{"formula": "Si2GeO6", "sg": "C2", "case": "(010) in-plane biaxial strain of +1.6%, no out-of-plane cell relaxation", "xc": "PBE", "mean nearest-neighbor separation [angstrom]": 1.646, "minimum distance from O to its nearest neighbors [angstrom]": 1.628, "longest O bond length in the first coordination shell [angstrom]": 1.758}
{"formula": "copper antimony disulfide", "sg": "Pnma", "case": "applied [100]–[001] shear of +3.6%", "xc": "PBEsol", "theoretical smallest direct gap [eV]": 0.922, "experimental value": "unstrained CuSbS2 (Pnma): smallest direct gap 1.45 eV (powder, diffuse reflectance)"}
{"formula": "NaWO2", "sg": "R-3m", "xc": "PBE", "mean atomic volume [Å³/atom]": 10.6}
{"formula": "strontium hafnate", "sg": "P4/mbm", "xc": "PBE", "theoretical smallest direct gap [eV]": 3.906, "experimental value": "SrHfO3 (Pnma): band gap 6.1 eV (film, spectroscopic ellipsometry)"}
{"formula": "CdSe", "sg": "Fm-3m", "case": "+2.4% uniaxial strain along [111]", "xc": "PBEsol", "mean Fermi velocity ⟨vF⟩ [10⁵ m/s]": 4.340, "elastic strain energy [meV per atom]": 2.469, "uniaxial normal stress (compression negative) [GPa]": 1.532}
{"formula": "Rb2NiTe2", "sg": "Immm", "case": "applied [100]–[010] shear of +4.5%", "xc": "r²SCAN+rVV10", "elastic strain energy [meV per atom]": 4.270, "shearing stress (τ) [GPa]": 0.913}
{"formula": "platinum diselenide", "case": "ultrathin sheet", "xc": "HSEsol", "theoretical band gap [eV]": 1.91}
{"formula": "chalcopyrite-type LiPN2", "case": "(001) biaxial strain, ε = -0.5%", "xc": "PBE", "harmonic mean of the directional hole effective masses [m₀]": 1.301, "elastic strain energy [meV per atom]": 0.253, "mean biaxial stress (tension positive) [GPa]": -0.797}
{"formula": "ordered Hf0.5Ti0.5Ge", "sg": "Amm2", "xc": "PBE", "mean atomic volume [Å³/atom]": 17.7}
{"formula": "ordered Hf0.5Zr0.5Si0.5Ge0.5O4", "sg": "Imm2", "xc": "SevenNet-0 (machine-learned potential)", "remark": "without LO-TO splitting", "maximum zone-center phonon frequency (no LO-TO splitting) [cm^-1]": 795}
{"formula": "Mn3Co3Pt2", "sg": "P4mm", "case": "(001) biaxial strain, ε = -1%", "xc": "PBE", "remark": "not the ground state", "relative change in the (001) interplanar spacing [%]": 1.210}
{"formula": "rock-salt cadmium oxide", "xc": "PBEsol", "max. Γ phonon freq. (computed cell) [cm^-1]": 432.1}
{"formula": "SrGaGeH", "sg": "P3m1", "xc": "r2SCAN", "mean atomic volume [Å³/atom]": 19.3}
{"formula": "TiNiSi4", "sg": "F222", "xc": "PET-OMat-S (machine-learned potential)", "frequency of the lowest Γ-point optical mode (negative values denote imaginary frequencies) [cm^-1]": 70.67}
{"formula": "Hf2SnS3Se3", "case": "ultrathin sheet, +1.5% in-plane biaxial strain", "xc": "HSE06@PBE", "theoretical smallest direct gap [eV]": 1.645}
{"formula": "ordered Sn0.2Si0.8C", "sg": "I-4m2", "case": "at 15 GPa", "xc": "HSEsol", "theoretical smallest direct gap [eV]": 1.968}
{"formula": "cubic Heusler Mn3Ge", "sg": "Fm-3m", "xc": "PBEsol", "remark": "doubtful", "electronic density of states near the Fermi level (within about 0.2 eV) [states/eV per atom]": 0.736, "mean Fermi velocity ⟨vF⟩ [10⁵ m/s]": 1.884, "spin polarisation in the vicinity of the Fermi level [%]": 86.63, "largest local spin magnetic moment μ_spin [Bohr magnetons]": 2.570, "energy per atom referenced to the P63/mmc structure [meV per atom]": -74.48, "experimental value": "Mn3Ge (D0_19, P63/mmc): ordered moment 2.4 μB (for Mn, 77 K, composition Mn3.4Ge)"}
{"formula": "β-antimony telluride", "xc": "PET-OMat-S+D3(BJ) (machine-learned potential)", "mean atomic volume [Å³/atom]": 31.1, "experimental value": "Sb2Te3 (R-3m): volume 31.24 Å³/atom (diffraction)"}
{"formula": "zinc gallium selenide", "sg": "Ama2", "case": "(001) biaxial strain, ε = +1%", "xc": "PET-MAD-S 1.6 (machine-learned potential)", "mean atomic volume [Å³/atom]": 24.6}
{"formula": "Sn2Si4C3Ge3", "sg": "Cm", "case": "(010) biaxial strain, ε = +1.2%", "xc": "PET-OMat-S (machine-learned potential)", "mean atomic volume [Å³/atom]": 17.6}
{"formula": "AgBiCl4", "case": "ultrathin sheet, uniaxial ε = +1% along the shortest lattice translation", "xc": "PBEsol", "transverse in-plane strain ε_trans [%]": -0.448}
{"formula": "ordered SnGe1.5Si0.5N4", "sg": "Cm", "case": "(001) biaxial strain, ε = +1.5%", "xc": "r2SCAN", "elastic strain energy [meV per atom]": 8.051, "mean biaxial stress (tension positive) [GPa]": 7.701}
{"formula": "rock-salt titanium monoxide", "xc": "PBE", "electronic density of states near the Fermi level (within about 0.2 eV) [states/eV per atom]": 0.636, "mean Fermi velocity ⟨vF⟩ [10⁵ m/s]": 5.560, "energy per atom referenced to the C2/m structure [meV per atom]": 218.4}
{"formula": "AuCuSn2", "sg": "Pmma", "case": "+3% shear strain between [100] and [001]", "xc": "PBEsol", "mean nearest-neighbor separation [angstrom]": 2.661, "minimum distance from Au to its nearest neighbors [angstrom]": 2.664, "longest Au bond length in the first coordination shell [angstrom]": 2.946}
{"formula": "ordered In0.2Ga0.6Al0.2N", "sg": "R3m", "xc": "PET-OMat-S (machine-learned potential)", "compression modulus [GPa]": 157}
{"formula": "LaSbTe", "sg": "P4/nmm", "case": "(110) biaxial strain, ε = +0.8%", "xc": "PBE", "relative change in the (110) interplanar spacing [%]": -0.284}
{"formula": "Mn3Fe9Co4", "sg": "Pmmm", "case": "-0.75% uniaxial strain parallel to [001]", "xc": "PBEsol", "total magnetic moment per atom [Bohr magnetons per atom]": 2.05}
{"formula": "WC-type niobium nitride", "sg": "P-6m2", "xc": "PBE", "(ρλ)_c [10⁻¹⁶ Ω m²]": 81.47, "energy per atom referenced to the P63/mmc structure [meV per atom]": -21.05}
{"formula": "CsEuGa4H4", "sg": "P2/m", "xc": "PBEsol", "total magnetic moment per atom [Bohr magnetons per atom]": 0.67}
{"formula": "hexagonal InGaO3", "sg": "P63/mmc", "case": "at 6 GPa", "xc": "HSE06@PBE", "theoretical smallest direct gap [eV]": 3.654, "experimental value": "InGaO3 (β-Ga2O3 type, C2/m) at ambient pressure: band gap 3.3 eV (approximate)"}
{"formula": "InGaPAs", "sg": "R3m", "case": "-2.4% biaxial strain in the (0001) plane", "xc": "GFN1-xTB (tight binding)", "elastic strain energy [meV per atom]": 10.58, "mean biaxial stress (tension positive) [GPa]": -2.989}
{"formula": "PbSi7C8", "sg": "R3m", "case": "(0001) biaxial strain, ε = -0.5%", "xc": "PBEsol", "mean atomic volume [Å³/atom]": 11.1}